Computed values

HSE06 hybrid DFT predicts that TiCoGe (P63/mmc) (remark: doubtful: a missing or small moment may come from starting with too little spin, or none) has a density of states within about 0.2 eV of the Fermi level of 0.463 states/eV per atom.
r2SCAN meta-GGA predicts that ZrTa3Al2 (Fmm2) has a density of states within about 0.2 eV of the Fermi level of 0.466 states/eV per atom, a Drude plasma energy (mean over directions) of 3.038 eV and a resistivity times mean free path, ρλ (mean over directions) of 20.59 10⁻¹⁶ Ω m².
HSE06 hybrid DFT predicts that SrIr3Ga2 (P6/mmm) (remark: doubtful) has a density of states within about 0.2 eV of the Fermi level of 0.508 states/eV per atom.
WC+SOC gives HfAuZn (P-6m2) a density of states within about 0.2 eV of the Fermi level of 0.544 states/eV per atom and a mean Fermi velocity of 5.544 10⁵ m/s.
DFT (PBEsol) predicts that trigonal Zr2MoC2N (P-3m1) has a density of states within about 0.2 eV of the Fermi level of 0.367 states/eV per atom, a shear modulus (Hill average) of 177.8 GPa, a Young's modulus (Hill average) of 440.2 GPa, an elastic constant C11 of 491.0 GPa, an elastic constant C12 of 147.6 GPa and an elastic constant C13 of 189.9 GPa.
rev-vdW-DF2 gives rhombohedral Ir (R-3m) a density of states within about 0.2 eV of the Fermi level of 1.079 states/eV per atom and a mean Fermi velocity of 5.347 10⁵ m/s.
mBEEF predicts that monoclinic Ag2Fe2SeTe3 (C2) (remark: not the ground state) has a density of states within about 0.2 eV of the Fermi level of 0.714 states/eV per atom, a spin polarisation near the Fermi level of -8.42 % and a largest spin moment on one atom of 3.461 μB.
DFT (PBEsol) gives hexagonal YNiSi (P63/mmc) a density of states within about 0.2 eV of the Fermi level of 0.952 states/eV per atom, a shear modulus (Hill average) of 41.47 GPa, a Young's modulus (Hill average) of 110.7 GPa, an elastic constant C11 of 193.1 GPa, an elastic constant C12 of 107.3 GPa and an elastic constant C13 of 92.18 GPa.
r2SCAN meta-GGA predicts that cubic Laves phase NbCr2 has a density of states within about 0.2 eV of the Fermi level of 1.009 states/eV per atom, a shear modulus (Hill average) of 58.26 GPa, a Young's modulus (Hill average) of 162.0 GPa, an elastic constant C11 of 306.6 GPa, an elastic constant C12 of 217.0 GPa and an elastic constant C44 of 69.44 GPa. Experimentally, it has a shear modulus of 81.7 GPa (experiment quoted from Thoma et al. 1997) and a Young's modulus of 220 GPa (Laves).
r2SCAN+D3(BJ) predicts that monoclinic SrCu2Sn2 (C2/m) (ε_[001] = +1%, uniaxial) has a density of states within about 0.2 eV of the Fermi level of 0.368 states/eV per atom, an energy relative to the unstrained cell of 0.623 meV/atom and a uniaxial stress, positive in tension of 1.003 GPa.
MS1 gives SnSiC (P-3m1) (on the lattice of GeSiC) a density of states within about 0.2 eV of the Fermi level of 0.097 states/eV per atom.
r2SCAN meta-GGA gives cubic CdRhNiPb (F-43m) a density of states within about 0.2 eV of the Fermi level of 0.774 states/eV per atom and a mean Fermi velocity of 4.509 10⁵ m/s.
optB86b-vdW predicts that hexagonal NbNiSi (P-62m) has a density of states within about 0.2 eV of the Fermi level of 0.811 states/eV per atom.
HSE06 hybrid DFT gives Ni3ZnSi2 (P6/mmm) a density of states within about 0.2 eV of the Fermi level of 0.351 states/eV per atom.
DFT (PBEsol) predicts that tetragonal BaSrCu2 (P4/mmm) has a density of states within about 0.2 eV of the Fermi level of 0.781 states/eV per atom, a mean Fermi velocity of 4.412 10⁵ m/s, a shear modulus (Hill average) of 16.46 GPa, a Young's modulus (Hill average) of 41.99 GPa, an elastic constant C11 of 53.32 GPa and an elastic constant C12 of 19.01 GPa.
HSE03 gives Hf3NbC4 (Pm-3m) (on the lattice of Hf3ZrC4) a density of states within about 0.2 eV of the Fermi level of 0.166 states/eV per atom.